Computed values

PBE+U gives EuFe6Co6C6 (R-3m) a largest spin moment on one atom of 6.680 μB.
B3LYP gives ordered Ba0.5Ca0.5TiO3 (Imm2) a calculated smallest direct gap of 4.069 eV.
HSE06 hybrid DFT predicts that an ultrathin sheet of zirconium diselenide (ZrSe2) has a calculated band gap of 1.1 eV.
DFT-LDA predicts that ordered W0.5Mo0.5Te2 (P-6m2) has a mean electron effective mass of 0.47 m_e.
rev-vdW-DF2 predicts that Sc3Al2InN6 (P31m) has a hole mass (harmonic mean over directions) of 1.309 m_e.
PET-MAD-S 1.6 (machine-learned potential) predicts that Ge2BiSb3Te8 (C222) (remark: without LO-TO splitting) has a highest zone-center phonon frequency of 152 cm-1.
GGA-PBEsol gives sodium manganese dioxide (NaMnO2) (P-1) (-3.6% biaxial strain in the (001) plane, other dimensions held) (remark: doubtful) an energy relative to the unstrained cell of 26.64 meV/atom.
GGA-PBEsol gives NaCuVO4 (Cmcm) a volume of 12 Å³/atom.
r2SCAN meta-GGA gives YLuO3 (P3m1) (-2% biaxial strain in the (0001) plane) (remark: doubtful) a mean electron effective mass of 0.58 m_e.
GGA-PBE predicts that wurtzite BeSe (P63mc) (+3% biaxial strain in the (0001) plane, other dimensions held) has an energy relative to the unstrained cell of 21.82 meV/atom and a mean in-plane stress, positive in tension of 4.329 GPa.
GGA-PBE predicts that ordered Mg0.5Zn2.5PbTe4 (P3m1) has a density of 5.486 g/cm³, a mean distance to the nearest neighbour of 2.746 Å, a lattice constant a of 4.429 Å, a lattice constant c of 31.84 Å and a mean distance from the Pb site to its 4 nearest neighbours of 3.147 Å.
r2SCAN meta-GGA gives TiVO4 (I-4m2) (+3.6% uniaxial strain along [001]) a net magnetic moment of 0.2 μB/atom.
PET-OMat-S (machine-learned potential) predicts that C15 ScIr2 (Fd-3m) has a longitudinal speed of sound in a polycrystal of 4.908 km/s, a transverse speed of sound in a polycrystal of 2.620 km/s and an elastic Debye temperature of 339.4 K.
GGA-PBEsol gives Ag3NbS4 (P-43m) (remark: doubtful) a mean electron effective mass of 1.34 m_e.
HSE06@PBE predicts that InGa2AlS6 (R3) has a calculated band gap of 1.7 eV.
GGA-PBE gives ordered Zr0.75Ti0.25O2 (Amm2) (remark: doubtful) a hole mass (harmonic mean over directions) of 1.775 m_e.
DFT-LDA predicts that ordered Ga0.5Al0.5As0.5P0.5 (Cm) (+1.5% uniaxial strain along [100]) has a hole mass (harmonic mean over directions) of 0.212 m_e.
GGA-PBEsol gives In4GaAlSb6 (Cm) (+1% uniaxial strain along [100]) a volume of 33 Å³/atom.
GGA-PBEsol predicts that Li2IrOsO6 (R3) has a density of states within about 0.2 eV of the Fermi level of 0.438 states/eV per atom.
PET-OMat-S (machine-learned potential) gives ordered IrNiSi0.5Ge1.5 (Pm) a formation energy of -0.4 eV/atom.
GGA-PBE gives FePt3Ni2 (Pmmm) (+1% biaxial strain in the (001) plane) (remark: doubtful) a density of states within about 0.4 eV of the Fermi level of 1.229 states/eV per atom, a spin polarisation near the Fermi level of -42.53 %, a largest spin moment on one atom of 3.027 μB and an energy relative to the unstrained cell of 3.154 meV/atom.
CHGNet 0.3.0 (machine-learned potential) predicts that Rh (Fm-3m) (at 10 GPa) has a volume of 14 Å³/atom. Measurements on Rh (Fm-3m) at ambient pressure find a volume of 13.75 Å³/atom (diffraction).
GFN1-xTB (tight binding) gives ordered Ga0.8Al0.2Sb0.2As0.8 (R3m) a bulk modulus of 57 GPa.
GGA-PBE gives CsYZr2O6 (P4/mmm) a mean electron effective mass of 0.53 m_e.